DFT results

## RbF (Fm-3m)
PBE+D4 results
ν (Hill average): 0.279
longitudinal sound speed in the polycrystalline material: 3.459 km s⁻¹
transverse wave speed c_T in a polycrystalline solid: 1.916 km s⁻¹
Θ_D (elastic): 222.7 K
observed: Poisson's ratio 0.299 (rock salt, 295 K, Hill average of single-crystal constants, ultrasonic pulse), longitudinal speed of sound 3.416 km/s (rock salt, 295 K, Hill average of single-crystal constants, ultrasonic pulse), transverse speed of sound 1.82 km/s (rock salt, polycrystal), Debye temperature 212 K (NaCl structure, 298 K, from elastic constants)

## MoW2 (Fmmm)
PBEsol results
mass per unit volume: 16.44 g/cm³
mean nearest-neighbour (NN) spacing: 2.725 Å
unit cell dimension a: 3.148 Å
lattice constant b: 4.451 Å
lattice parameter c: 13.37 Å
average distance from the Mo site to its 8 nearest neighbors: 2.725 Å

## PbCaNb2O6 (lead calcium niobium oxide) (No. 123)
optB86b-vdW results
DOS near E_F (about ±0.2 eV): 0.308 states/eV per atom

## β-tridymite silica
PBE+D3(BJ) results
effective mass of electrons: 0.59 m_e
observed: SiO2 (amorphous): electron mass 0.5 m_e (film, tunnelling effective mass, thermally grown thin oxide, Fowler-Nordheim tunnelling)

## Ga2NP (No. 8), uniaxial strain ε = +1.5% along [001]
PBEsol results
longest P–neighbour distance in the first coordination sphere: 2.369 Å
average lateral strain: -0.370 %

## SnGeSb4Se8 (No. 1)
SevenNet-l3i5+D3(BJ) (machine-learned potential) results
formation energy per atom: -0.24 eV per atom

## B2 RhMg
PBEsol results
average band velocity magnitude at E_F: 5.988 10⁵ m/s

## CdGa2O4 (R3m)
HSE06@PBE results
calculated band-gap energy: 3.05 eV
observed: CdGa2O4 (Fd-3m): band gap 3.5 eV (powder, diffuse reflectance)

## MoZrCN (No. 156)
r2SCAN results
unit cell dimension a: 3.099 Å
lattice parameter c: 5.630 Å
mass per unit volume: 7.559 g/cm³
mean nearest-neighbour (NN) spacing: 2.230 Å
shortest C nearest-neighbour distance: 2.179 Å
longest C–neighbour distance in the first coordination sphere: 2.372 Å

## SiMoN2F4 (No. 38)
PBE+D3(BJ) results
calculated band-gap energy: 2.39 eV

## BiSbSeTe2, sheet
PBE results
VBM depth below vacuum: 5.29 eV

## MgCd5S2Se4 (No. 156)
PBEsol results
directional harmonic mean hole mass ⟨1/m_h*⟩⁻¹: 0.295 m_e

## HfTaN2 (hafnium tantalum nitride) (No. 187)
PBEsol results
volume: 10.9 Å³/atom

## Ge2Si (No. 225)
PBE results
formation energy per atom: 0.39 eV per atom

## ZrSnN2Cl2, sheet, +1% biaxial strain in its plane
HSE06@PBE results
CBM depth below vacuum: 5.21 eV

## HgZnF4 (mercury zinc fluoride) (No. 141)
SevenNet-0 (machine-learned potential) results
formation energy per atom: -1.73 eV per atom

## CoNi3Si4 (cobalt nickel silicide) (No. 146), uniaxially strained by +2% along [0001], zero transverse strain
PBEsol results
DOS near E_F (about ±0.2 eV): 0.299 states/eV per atom
energy relative to the unstrained structure: 4.402 meV/atom
longitudinal stress in uniaxial tension (+) or compression (−): 6.213 GPa

## MoHfO4 (Cmmm), at 8 GPa
PBEsol results
volume: 11.5 Å³/atom

## Ta3CN2 (No. 12), uniaxial strain ε = +1% along [100]
r2SCAN results
DOS near E_F (about ±0.4 eV): 0.340 states/eV per atom
energy relative to the unstrained structure: 1.262 meV/atom
longitudinal stress in uniaxial tension (+) or compression (−): 3.842 GPa

## MnCo (Pm-3m)
r2SCAN results
bulk modulus B_0: 202 GPa

## ZnTe (F-43m), +1.6% uniaxial strain along [001]
PBE results
remark: doubtful
static dielectric constant κ: 12.2
observed: unstrained ZnTe (sphalerite, F-43m): static permittivity 9.67

## Ge3Si3N8 (No. 146), under biaxial strain of -1.2% in the (0001) plane
MACE-MPA-0+D3(BJ) (machine-learned potential) results
energy relative to the unstrained structure: 4.671 meV/atom
mean in-plane stress (negative in compression): -6.052 GPa

## awaruite (FeNi3)
LDA results
DOS near E_F (about ±0.2 eV): 0.821 states/eV per atom
spin polarization near E_F: -60.46 %
largest local spin magnetic moment μ_spin: 2.817 μB
observed: ordered moment 3.1 μB (single crystal, for Fe, 300 K, atomically ordered, neutron scattering)

## δ-ZrH2 (Fm-3m)
CHGNet 0.3.0 (machine-learned potential) results
remark: without LO-TO splitting
highest phonon wavenumber at q = 0 (without LO–TO splitting): 902 cm⁻¹

## Rh2CuP2I2 (No. 216)
MACE-MPA-0 (machine-learned potential) results
remark: without LO-TO splitting
highest phonon wavenumber at q = 0 (without LO–TO splitting): 305 cm⁻¹

## intermetallic CrIr3 (No. 221)
MS2 results
volume: 13.5 Å³/atom

## TaNb3P4 (Pmm2)
PBEsol+SOC results
remark: doubtful: the k-mesh, or the interpolation on it, may be too coarse
DOS near E_F (about ±0.2 eV): 0.120 states/eV per atom

## WSeTe (No. 8), under biaxial strain of -1.6% in the (001) plane
rVV10 results
longest Te–neighbour distance in the first coordination sphere: 2.769 Å
strain component in the direction normal to (001): 0.609 %

## auricupride (Cu3Au), under biaxial strain of +1.6% in the (001) plane
PBEsol results
DOS near E_F (about ±0.2 eV): 0.283 states/eV per atom
energy relative to the unstrained structure: 2.254 meV/atom
mean in-plane stress (negative in compression): 1.901 GPa

## B2AsSb (No. 156), under biaxial strain of -0.8% in the (0001) plane
GW (G0W0 from PBEsol) results
calculated direct band gap: 1.831 eV

## AlInB2N4 (No. 6), (010) biaxial strain, ε_∥ = +3%, ε_⊥ = 0
optB88-vdW results
calculated band-gap energy: 0.36 eV

## BaGdSi4 (barium gadolinium silicide) (No. 71)
PBEsol results
longest Gd–neighbour distance in the first coordination sphere: 3.101 Å